First-principles data

## GaPOSeS2 in P1
PBEsol results
ΔE_f: -0.77 eV per atom

## TaMoW2 in P2/m
PBEsol results
ν (Hill average): 0.305
longitudinal wave speed c_L in a polycrystal: 5.211 km s⁻¹
polycrystalline shear wave velocity: 2.758 km s⁻¹
Debye temperature from elastic wave velocities: 364.3 K

## orthorhombic Lu3GaInN5 in Imm2
r2SCAN results
V/N: 12.6 Å³/atom

## tetragonal CuTaGe in I4/mmm
r2SCAN results
intrinsic resistivity at 300 K: 28.4 μΩ-cm

## GaVO4 in Cmcm
r2SCAN+D3(BJ)-ATM results
m_h* (harmonic average over directions): 1.772 m_0

## NbMoSeTe3 in P3m1, +3% biaxial strain in the (0001) plane, other dimensions held
rVV10 results
remark: without LO-TO splitting
top zone-centre optical mode: 252 cm⁻¹

## tetragonal BaHfN2 in I-42d
SevenNet-0+D3(BJ) (machine-learned potential) results
V/N: 19.3 Å³/atom

## W3NbC2Si2 in P3m1
r2SCAN results
ΔE_f: -0.10 eV per atom

## Cu2Sb-type manganese aluminum germanide, -1% strain applied along the [001] axis
WC results
density of electronic states g(E) within roughly 0.2 eV on either side of the Fermi level: 0.494 states/eV per atom
electron spin polarization in an energy window around E_F: -12.61 %
highest spin magnetic moment among all atomic sites: 2.007 μ_B
experimental value: unstrained MnAlGe (P4/nmm): ordered moment 1.4 μB (powder, for Mn, neutron diffraction)

## InSi in Cmcm
PBEsol results
density of electronic states g(E) within roughly 0.2 eV on either side of the Fermi level: 0.427 states/eV per atom

## hexagonal Ti2AlN in P63/mmc
r2SCAN+rVV10 results
ΔE_f: -1.34 eV per atom

## tetragonal VPt in P4/mmm, +2% equibiaxial strain in (001)
HSE06 results
theoretical bandgap energy: 0.00 eV

## La6Cu2SiGeSe14 in P3
PBEsol results
V/N: 24.7 Å³/atom

## alpha-PbO2-type GeO2 in Pbcn
PET-OMAD-S (machine-learned potential) results
V/N: 9.2 Å³/atom
experimental value: GeO2 (P42/mnm): volume 9.23 Å³/atom (diffraction)

## trigonal BaSrSeSO8 in P3m1
r2SCAN results
mean high-frequency relative permittivity: 2.438
orientationally averaged refractive index in the long-wavelength limit: 1.561
optical birefringence (extraordinary minus ordinary): -0.021

## Cd2SnGeP4 in I-4, +1.2% biaxial strain in the (100) plane
r2SCAN results
remark: without LO-TO splitting
top zone-centre optical mode: 359 cm⁻¹